Calculated properties

Calculations on monoclinic CsK$_{2}$Cl$_{3}$ (C2/m) with LDA yield an average distance d$_{avg}$ from K to the 8 nearest atoms of 3.263 angstrom and an average distance d$_{avg}$ from Cs to the 8 nearest atoms of 3.309 angstrom.
With PBE, we obtain for iodine on the tellurium site ($\mathrm{I_{Te}}$) (site 2 of 4) in a sheet of BiSbSeTe$_{2}$ (1 in 8) (remark: doubtful) a vacuum work function of 4.13 eV.
With r2SCAN, we obtain for a neutral platinum antisite on the nickel site ($\mathrm{Pt_{Ni}}$) in L12 Pt$_{3}$Ni (32-atom cell) (remark: doubtful) a M$_{tot}$ per cell of 1.449 μB.
With PBEsol, we obtain for the (1 0 0) surface plane of tetragonal Ti$_{2}$Cu (I4/mmm) (4.3 Å film) a theoretical band gap of 0.00 eV.
Calculations on monoclinic BiInSb$_{2}$Te$_{6}$ (Cm) with PBE+D3(BJ) yield a volume of 31.7 A^3/atom.
Calculations on the (1 0 0) surface plane of monoclinic Pb$_{6}$S$_{3}$Se$_{2}$Te (C2/m) (19.2 Å film) with PBE yield an EA of 4.00 eV.
Measurements on bulk InSn (phase not stated) find a band gap of 0 eV (a metal, no gap). Calculations on the (10$\bar{1}$0) surface plane of hexagonal InSn (P6$_{3}$/mmc) (15.9 Å film) with PBEsol yield a theoretical band gap of 0.00 eV.
With MACE-MPA-0 (machine-learned potential), we obtain for triclinic ordered AlAs$_{0.2}$P$_{0.4}$Sb$_{0.4}$ (P1) a compression modulus of 73 GPa.
Calculations on a neutral selenium antisite on the sulfur site ($\mathrm{Se_{S}}$) in trigonal Hf$_{3}$SSe$_{5}$ (P3m1) (36-atom cell, from the pure elements) with PBE+D3(BJ) yield a formation enthalpy of 0.56 eV.
With r2SCAN, we obtain for a neutral ruthenium antisite on the nickel site ($\mathrm{Ru_{Ni}}$) in tetragonal RuNiAl$_{3}$ (I4mm) (25-atom cell, from the pure elements) (remark: doubtful: it includes the strain energy of another functional's geometry) a formation enthalpy of -0.45 eV.
Calculations on rhombohedral WPBr (R3m) with PBE+D3(BJ) (remark: without LO-TO splitting) yield a maximum zone-center phonon frequency (no LO-TO splitting) of 398 1/cm.
As measured, PtTe2 (1T, P-3m1) has a work function of 4.65 eV (single crystal, (001) face, ultraviolet photoelectron spectroscopy). Calculations on the (10$\bar{1}$0) surface plane of moncheite (platinum ditelluride) (14.0 Å film) with PBE yield a vacuum work function of 4.37 eV.
Calculations on the (1 0 0) surface plane of tetragonal Ga$_{3}$AsSb$_{2}$ (I$\bar{4}$m2) (4.2 Å film) with LDA yield an EA of 4.25 eV.
Calculations on SrZnAlSi2 (P3m1) with SevenNet-l3i5 (machine-learned potential) yield an elastic tensor component C$_{44}$ of 13.96 GPa, a Poisson's ratio (Hill) of 0.332, a polycrystalline longitudinal elastic wave velocity v$_{l}$ of 4.864 km/s, a polycrystalline transverse sound velocity of 2.439 km/s and a Θ$_{D}$ (elastic) of 287.3 K.
With PBEsol, we obtain for the (0001) surface plane of 1T-Li$_{2}$MnO$_{2}$ (5.2 Å film) (remark: doubtful) an EA of 1.64 eV.
With LDA, we obtain for the (0 1 0) surface plane of monoclinic ZnGeN$_{2}$ (zinc germanium nitride) (P2$_{1}$/c) (9.6 Å film) an EA of 4.56 eV.
Calculations on a neutral titanium antisite on the niobium site ($\mathrm{Ti_{Nb}}$) in orthorhombic Hf$_{2}$TiNbN$_{4}$ (Pmmm) (32-atom cell, from the pure elements) with PBEsol yield a formation enthalpy of -1.31 eV.
With r²SCAN+rVV10, we obtain for the (100) surface of Ti2PtNiSi2 (Pmn21) (7.4 Å film) a near-Fermi-level density of states (DOS, window half-width ≈ 0.2 eV) of 0.731 states/eV per atom.
With LDA, we obtain for the neutral cobalt self-interstitial ($\mathrm{Co_{i}}$) in orthorhombic CoNi$_{3}$Si$_{8}$ (Pmmm) (24-atom cell) a near-Fermi-level density of states (DOS, window half-width ≈ 0.4 eV) of 0.201 states/eV per atom.
Calculations on O substituting for N (next to 1 In and 3 Y) in Y3Al2InN6 (P31m) (16.7% O) with PBEsol (remark: doubtful: the moment doesn't fit the electron count, so bands are partly filled on this k-mesh) yield a M$_{tot}$ per cell of 0.664 μB and a max. atomic spin moment m$_{s}$ of 0.114 μB.
With HSE06, we obtain for a nanosheet of BiSbSe$_{3}$ a theoretical band gap of 1.13 eV.
With PBEsol, we obtain for chlorine on the selenium site ($\mathrm{Cl_{Se}}$) (3-fold site) in trigonal As$_{5}$SbSe$_{2}$Te$_{7}$ (P3m1) (1 in 6) a lattice constant a of 4.058 angstrom, a c lattice constant of 28.14 angstrom, a doped-site bond distance d$_{avg}$, averaged over the 3 nearest neighbours of 2.899 angstrom and a ΔV/V (per-atom volumes) of 0.450 %.
Calculations on monoclinic ordered Sc$_{0.25}$In$_{0.75}$N (Pm) with r2SCAN yield a lattice constant a of 5.648 angstrom, a lattice constant b of 3.547 angstrom and a c lattice constant of 6.127 angstrom.
With r2SCAN, we obtain for a neutral Nb vacancy (site 2 of 4) in Ta3Nb4VN8 (Cm) (32-atom cell) a mean radial shift ⟨Δr⟩ of the defect's first neighbours (negative if inward) of 0.094 angstrom and a greatest distance moved by any host atom of 0.137 angstrom.